Calculated properties

Within DFT (r2SCAN), Co2ZrIn (P63/mmc) is found to have a volume per atom of 16.1 Å^3/atom.

Within DFT (r2SCAN), rhombohedral Li$_{2}$AgNp$_{3}$S$_{8}$ (R3m) is found to have an in-plane (ab) hole effective mass of 2.2 m0 and a hole effective mass along the c axis of 5.9 m0.

Within DFT (r2SCAN), tetragonal La$_{2}$PdPt$_{4}$Sb$_{3}$ (P$\bar{4}$m2) is found to have an average QTAIM atomic volume of La of 22.3 Å³, an average QTAIM atomic volume of Pd of 18.9 Å³, an average QTAIM atomic volume of Pt of 23.6 Å³ and an average QTAIM atomic volume of Sb of 20.8 Å³.

Experimentally, NaLiV2O6 (C2/c) has a volume of 13.27 Å³/atom (diffraction). Within DFT (r2SCAN), monoclinic NaLiV$_{2}$O$_{6}$ (C2/c) is found to have a volume per atom of 13.3 Å^3/atom.

orthorhombic K$_{3}$AsS$_{4}$ (Pnma) was studied in r²SCAN+rVV10, where its volume per atom equals 27.5 Å^3/atom.

Within DFT (r2SCAN), orthorhombic C$_{4}$N$_{2}$S$_{2}$BrCl (Pnma) is found to have a r2SCAN band gap without spin-orbit coupling of 1.75 eV.

monoclinic Sr$_{2}$CoF$_{6}$ (P2$_{1}$/c) was studied in r²SCAN+U, where its volume per atom equals 14.7 Å^3/atom.

monoclinic Cu$_{2}$AuZn$_{2}$ (C2/m) was studied in DFT (r2SCAN), where its average QTAIM atomic volume of Cu equals 12.2 Å³, its average QTAIM atomic volume of Au equals 19.5 Å³ and its average QTAIM atomic volume of Zn equals 11.9 Å³.

Within DFT (r2SCAN), orthorhombic LiGdCu$_{2}$F$_{8}$ (I222) is found to have a m$_{e}$*[001] of 4.3 m0, an effective electron mass in the b direction of 8.1 m0 and an electron effective mass along [100] of 23 m0.

Within DFT (r2SCAN), hexagonal NaPt$_{3}$B (P6/mmm) is found to have an average Bader charge of Na of 0.82 e, an average Bader charge of Pt of -0.44 e and an average Bader charge of B of 0.48 e.

Within DFT (r2SCAN), V12Fe3Co (Pmmm) is found to have a density of states at the Fermi level of 0.72 per eV per atom.

Within r²SCAN+rVV10, monoclinic Ba$_{2}$(ClO$_{2}$)$_{4}$·7H$_{2}$O (C2/c) is found to have an in-plane electron effective mass of 5.4 m0, an electron DOS effective mass of 5.3 m0, an electron effective density of states (Nc) at room temperature of 3.1e+20 cm^-3, an energy difference between the first and second conduction bands of 0.06 eV, a m$_{h}$* of 4.1 m0 and an in-plane hole mass of 2.7 m0.